With LDA+U, we obtain for O6Sc2TiV in R3 (remark: not the ground state) a maximum local spin moment of 2.018 μB.
Calculations on CeGaO3 in Pnma with BLYP yield a maximum local spin moment of 0.973 μB.
With GGA-PBEsol, we obtain for W on the Bi site (W(Bi)) in Bi4O12Si3 in I-43d (1-in-8 replacement) (remark: doubtful: the result may have an error that comes from the set-up or the analysis) a maximum local spin moment of 1.443 μB.
Calculations on O7V2Y2 in C2/m with PBEsol+SOC yield a maximum local spin moment of 0.945 μB and a largest absolute orbital contribution to an atom's magnetic moment of 0.025 μB.
With PBEsol+D3(BJ), we obtain for orthorhombic CuGeO3 in Pmma (remark: not the ground state; doubtful) a maximum local spin moment of 0.594 μB.
Calculations on MnNaO4Rb2 in P21/m with r2SCAN+rVV10 yield a maximum local spin moment of 1.531 μB.
Calculations on Cu2GeMnS4 in Fmm2 with HSE yield a maximum local spin moment of 4.391 μB. Experiment gives Cu2GeMnS4 (Pmn21) an ordered moment of 4.3 μB (for Mn, neutron diffraction).
With GGA-PBEsol, we obtain for AlF6Fe in P-31c a maximum local spin moment of 4.070 μB.
Calculations on Ba3IrO6 in C2/m with HSE yield a maximum local spin moment of 1.726 μB.
With GGA-PBEsol, we obtain for the Co2Rb2RhS4 (110) surface in Fmmm (d_slab = 7.4 Å) a maximum local spin moment of 1.449 μB.
Calculations on Ta2MoO6 in C2/m with HSEsol yield a maximum local spin moment of 2.148 μB.
With HSE, we obtain for Ta on the Sr site (Ta(Sr)) (site 1 of 2) in CoFe2O9Sr3 in P-3m1 (1-in-9 replacement) a maximum local spin moment of 3.449 μB.
Calculations on P substituting for Zn in ZnWO4 in P2/c (1 in 8) with r²SCAN (remark: doubtful: two programs disagree under PBEsol) yield a maximum local spin moment of 0.410 μB.
With r²SCAN, we obtain for vanadium on the Ni site (site 2 of 2) in Ni2O6SbSc in R3 (1-in-8 replacement) (remark: doubtful: two programs disagree under PBEsol) a maximum local spin moment of 2.408 μB.
With r2SCAN+rVV10, we obtain for the L21 Fe2SiTi (110) surface (d_slab = 4.0 Å) (remark: doubtful) a maximum local spin moment of 1.950 μB.
With GGA-PBEsol, we obtain for MgMnSe2 in P-4m2 a maximum local spin moment of 4.278 μB, a MAE per atom (> 0 for easy axis) of 0.026 meV/atom, a MAE density (easy axis if positive) of 0.164 MJ/m³ and an orbital magnetic moment of the most magnetic element of 0.012 μB.